First-principles data

EV93 predicts that rhombohedral In7As5Sb2 (R3m) has a calculated E_gap of 0.00 eV.
HSE06 gives orthorhombic Al3Mn3SiGe2 (Aem2) a calculated E_gap of 1.92 eV.
HSE06 gives Zr2PbB (R-3m) (on the lattice of Zr2GaB) a calculated E_gap of 0.00 eV.
mBEEF gives rhombohedral ZnHgCd3S5 (R3m) a calculated E_gap of 1.19 eV.
r2SCAN+SOC gives 2H-Ge (applied [0001]–[1-100] shear of +4.5%) a calculated E_gap of 0.00 eV.
evGW0@r2SCAN predicts that CdTiO3 (Pnma) has a calculated E_gap of 3.85 eV. Experimentally, it has a band gap of 2.8 eV (powder, diffuse reflectance).
HSE06 gives monoclinic Pb3S2Te (C2/m) (ordered Immm structure) a calculated E_gap of 0.71 eV.
r²SCAN predicts that monoclinic TlGeTe3 (P2_1/m) (under 1 GPa pressure) has a calculated E_gap of 0.00 eV.
r²SCAN predicts that rhombohedral V6C3O (R3) has a calculated E_gap of 0.00 eV.
PBEsol+D3 predicts that rhombohedral Zn2Hg2MgTe5 (R3m) has a calculated E_gap of 0.42 eV.
HSE06+D3 gives monoclinic Sn2ZrS4Se2 (Cm) (+2.4% axial strain in the [010] direction) a calculated E_gap of 1.40 eV.
SCAN+rVV10 gives cubic MnCo4AgSe8 (F-43m) a calculated E_gap of 0.00 eV.
optPBE-vdW predicts that hexagonal InAu3Cu3Ag (P-6m2) (under 9 GPa pressure) has a calculated E_gap of 0.00 eV.
LDA gives cubic PtYb (Pm-3m) a calculated E_gap of 0.00 eV.
DSH predicts that rhombohedral BiLaCa2O6 (R-3) has a calculated E_gap of 4.80 eV.
HSEsol gives C10H6Se2 (P-1) (+2% biaxial strain in the (001) plane) a calculated E_gap of 3.14 eV.